PET-OMAD-S (machine-learned potential) run on beta-Zn2V2O7 finished: volume = 12.0 Å³/atom [observed: volume = 12.71 Å³/atom (diffraction)]
r2SCAN run on Hf3ZrZn2In5 (space group Pm) finished: volume = 20.5 Å³/atom
LAK run on ordered Ta0.5Nb0.5Pd3 (space group #187) finished: volume = 16.2 Å³/atom
PBEsol run on FrLi3S2 (space group #164) finished: volume = 32.0 Å³/atom
r2SCAN run on CsAlSe2 (space group C2/c) finished: volume = 34.8 Å³/atom
PBEsol run on Mo2Ru3Ni (space group P3m1) finished: volume = 13.6 Å³/atom
LDA run on TiV3S8 (space group #71) finished: volume = 16.8 Å³/atom
PBEsol run on V4Al5 (space group #139) finished: volume = 14.1 Å³/atom
BEEF-vdW run on Sc2Sb2Se3S3 (space group Pm) finished: volume = 26.8 Å³/atom
PET-MAD-S 1.6 (machine-learned potential) run on TiTa2Si2Ge4 (space group C2) finished: volume = 15.2 Å³/atom
MACE-MPA-0 (machine-learned potential) run on RuCo2 (space group Immm) finished: volume = 12.0 Å³/atom
r2SCAN run on L21 ZrPd2Sn finished: volume = 17.9 Å³/atom